{"formula": "AuCu₂Al₃", "sg": "P4/mmm", "xc": "PBEsol", "density of states N(E) averaged over approximately EF ± 0.2 eV [states/eV per atom]": 0.241}
{"formula": "ZnPtF₆", "sg": "P3̄1c", "xc": "r²SCAN", "Hill-averaged shear modulus GH [GPa]": 27.99, "Hill-averaged Young's modulus [GPa]": 71.16, "C11 [GPa]": 72.28, "C12 [GPa]": 30.31, "C13 [GPa]": 43.45}
{"formula": "Ba₃Ti₂O₇", "sg": "Imm2", "case": "-3% biaxial strain in (010), no Poisson relaxation", "xc": "rigid-ion Morse (force field)", "remark": "doubtful", "E_strain [meV/atom]": 24.23, "mean biaxial stress (tension positive) [GPa]": -9.885}
{"formula": "Co₃Cu₃Bi₂", "sg": "Amm2", "xc": "PBEsol", "E_f [eV/atom]": 0.32}
{"formula": "C11b Cr₂Al", "case": "4 GPa", "xc": "optB88-vdW", "volume per atom [A^3/atom]": 12.2}
{"formula": "PdCo₃SiGe₃", "sg": "Cm", "case": "-2.4% biaxial strain in (100), no Poisson relaxation", "xc": "r2SCAN+rVV10", "density of states N(E) averaged over approximately EF ± 0.2 eV [states/eV per atom]": 0.452, "E_strain [meV/atom]": 19.32, "mean biaxial stress (tension positive) [GPa]": -10.45}
{"formula": "Mn₂Co₃Al", "sg": "P3̄m1", "xc": "PBEsol", "E_f [eV/atom]": -0.23}
{"formula": "Co₂Pd₃Fe", "sg": "Pmm2", "case": "uniaxial strain ∥ [001]: -1%", "xc": "PBEsol", "net spin moment [μB/atom]": 1.27}
{"formula": "cubic perovskite CaMnO₃", "xc": "r²SCAN", "remark": "not the ground state", "crystal density [g/cm^3]": 4.574, "⟨dNN⟩ [angstrom]": 2.020, "a-axis length [angstrom]": 3.731, "mean bond length between the Mn site and its 6 nearest neighbours [angstrom]": 1.865}
{"formula": "Nb2Co3Zn2", "sg": "R-3m", "case": "spins ferromagnetic", "xc": "LDA", "net spin moment [μB/atom]": 0.08}
{"formula": "Zr₅Te₄", "sg": "I4/m", "case": "-1.6% biaxial strain parallel to (001)", "xc": "PBEsol", "density of states N(E) averaged over approximately EF ± 0.2 eV [states/eV per atom]": 0.572, "E_strain [meV/atom]": 5.373, "mean biaxial stress (tension positive) [GPa]": -2.244}
{"formula": "NaBaVF₆", "sg": "P312", "case": "-0.5% biaxial strain parallel to (0001)", "xc": "HSE06", "volume per atom [A^3/atom]": 16.5}
{"formula": "Fe₃CoAl₄", "sg": "P4/mmm", "xc": "PBEsol+DMFT", "largest lasting magnetic moment of any d shell in the paramagnetic regime [μB]": 0.623, "largest instantaneous d-shell moment m_inst [μB]": 1.732, "quasiparticle mass enhancement factor m*/mb": 1.698}
{"formula": "SrCuO₂", "sg": "Cmcm", "xc": "PBEsol+DMFT", "largest lasting magnetic moment of any d shell in the paramagnetic regime [μB]": 0.797, "largest instantaneous d-shell moment m_inst [μB]": 0.923}
{"formula": "Nb₂NiBi", "sg": "P2₁/m", "xc": "r²SCAN", "E_f [eV/atom]": 0.10}
{"formula": "VPt₃Se₄Te₄", "sg": "P3m1", "case": "ferromagnetic order", "xc": "LDA", "density of states N(E) averaged over approximately EF ± 0.4 eV [states/eV per atom]": 0.484, "spin polarisation of the electronic states near the Fermi level [%]": 31.66, "maximum site-projected spin moment [μB]": 1.316}
{"formula": "ordered SrAl₁.₅Ga₀.₅Se₄", "sg": "Pm", "xc": "optB86b-vdW", "hole effective mass mh* harmonically averaged over directions [m_e]": 0.703}
{"formula": "IrRhZnGa", "sg": "F4̄3m", "xc": "HSE06", "volume per atom [A^3/atom]": 13.5}
{"formula": "ordered Ba₀.₅Sr₀.₅RhO₃", "sg": "P3m1", "case": "+3.6% biaxial strain parallel to (0001)", "xc": "r²SCAN", "strain along the (0001) plane normal [%]": -0.400}
{"formula": "L12 TiPd₃", "sg": "Pm3̄m", "case": "+2.4% biaxial strain in (111), no Poisson relaxation", "xc": "SevenNet-l3i5 (machine-learned potential)", "remark": "without LO-TO splitting", "highest Γ-point phonon frequency [cm^-1]": 200}
{"formula": "KZr₃O₆", "sg": "Cm", "xc": "HSE06", "density of states N(E) averaged over approximately EF ± 0.2 eV [states/eV per atom]": 0.180}
{"formula": "AuCu3", "sg": "I4/mmm", "case": "+1.5% uniaxial strain along [001]", "xc": "r²SCAN", "mean lateral strain ε_lat [%]": -0.597}
{"formula": "tetragonal perovskite KMnF₃", "sg": "I4/mcm", "case": "uniaxial strain ∥ [001]: +1.5%", "xc": "PBEsol", "remark": "not the ground state", "maximum site-projected spin moment [μB]": 4.563, "magnetocrystalline anisotropy energy (MAE, easy axis positive) [meV/atom]": -0.002, "magnetocrystalline anisotropy energy per unit volume (positive values favor an easy axis) [MJ/m³]": -0.020, "M_orb for the most magnetic atomic species [μB]": 0.000, "E_strain [meV/atom]": 0.752, "applied uniaxial stress (σ > 0 for tension) [GPa]": 1.282, "experiment": "unstrained KMnF3 (Pnma): ordered moment = 4.8 μB (for Mn, 10 K, neutron powder diffraction)"}
{"formula": "CuInBr4", "sg": "C2/m", "case": "-2.4% biaxial strain in the (100) plane", "xc": "r2SCAN+D3(BJ)", "volume per atom [A^3/atom]": 25.9}